HfSnSe$_4$ (No. 164) by PBE+D3(BJ) -> volume per atom 25.0 Å³/atom
B2 NiMn (Pm-3m), -4.5% uniaxial strain along [111] by revPBE -> volume per atom 12.4 Å³/atom [lab value: unstrained NiMn (Pm-3m): volume 13.23 Å³/atom (diffraction)]
galena (PbS) (Fm-3m) by PBE -> volume per atom 26.9 Å³/atom [lab value: volume 25.98 Å³/atom (200 K, diffraction)]
silica (No. 5), biaxial ε$_∥$ = +0.75%, (001) plane by PET-OMat-S+D3(BJ) (machine-learned potential) -> volume per atom 17.3 Å³/atom [lab value: unstrained SiO2 (P3221): volume 12.56 Å³/atom (diffraction)]
ordered InP$_{0.25}$Sb$_{0.75}$ (No. 25) by PET-MAD-S 1.6 (machine-learned potential) -> volume per atom 32.4 Å³/atom
TlSbO$_2$ (No. 99) by PBE+D3(BJ) -> volume per atom 18.6 Å³/atom
InGa$_3$Al$_4$N$_8$ (No. 8), ε_[001] = +1.5%, uniaxial by PET-OMAD-S (machine-learned potential) -> volume per atom 11.5 Å³/atom
body-centered cubic molybdenum by AM05 -> volume per atom 15.4 Å³/atom [lab value: volume 15.58 Å³/atom (diffraction)]
YBa2Cu3O7 (Pmmm), +1% uniaxial strain along [100] by r2SCAN -> volume per atom 13.3 Å³/atom [lab value: unstrained YBa2Cu3O7 (Pmmm): volume 13.28 Å³/atom (diffraction)]
Ti$_2$Ru$_4$PtAl$_3$ (No. 160) by r2SCAN -> volume per atom 13.9 Å³/atom
D03 Fe$_3$Ni, under 9 GPa by CHGNet 0.3.0 (machine-learned potential) -> volume per atom 10.7 Å³/atom
HfMo$_3$N$_4$ (No. 12), ε_[100] = +3.6%, uniaxial by MACE-MPA-0 (machine-learned potential) -> volume per atom 10.8 Å³/atom
Zr$_2$NO (No. 166), under 2.5 GPa by SevenNet-l3i5 (machine-learned potential) -> volume per atom 12.2 Å³/atom
MnFe2Co3Ni6 (Pmm2) by PBEsol -> volume per atom 10.6 Å³/atom
wurtzite LiBr (P63mc) by PBE+D3 -> volume per atom 24.2 Å³/atom [lab value: LiBr (Fm-3m): volume 20.81 Å³/atom (diffraction)]
CaHgOS (P63mc) by PBEsol -> volume per atom 19.4 Å³/atom
cesium silver antimony iodide (No. 123) by WC -> volume per atom 41.9 Å³/atom
Ba$_2$Sn$_2$O$_5$Te (No. 97), under 2 GPa by PBEsol -> volume per atom 17.3 Å³/atom
NiAgCu$_2$ (No. 119), ε_[110] = -1.2%, uniaxial by r2SCAN -> volume per atom 12.6 Å³/atom
WZ aluminum arsenide, biaxial ε$_∥$ = +3.6%, (10$\bar{1}$0) plane by PET-OMat-S (machine-learned potential) -> volume per atom 24.8 Å³/atom [lab value: unstrained AlAs (F-43m): volume 22.67 Å³/atom (diffraction)]
magnesium silicon phosphide (No. 33) by PET-MAD-S 1.6 (machine-learned potential) -> volume per atom 21.1 Å³/atom [lab value: MgSiP2 (I-42d): volume 20.65 Å³/atom (diffraction)]
GaSb (Fm-3m) by PBEsol -> volume per atom 23.1 Å³/atom
SrRuO3 (I4/mcm), +1% uniaxial strain along [110] by PBE -> volume per atom 12.5 Å³/atom [lab value: unstrained SrRuO3 (Pnma): volume 12.08 Å³/atom (diffraction)]
HgTe (P6422) by PBEsol -> volume per atom 30.8 Å³/atom [lab value: HgTe (F-43m): volume 34.01 Å³/atom (diffraction)]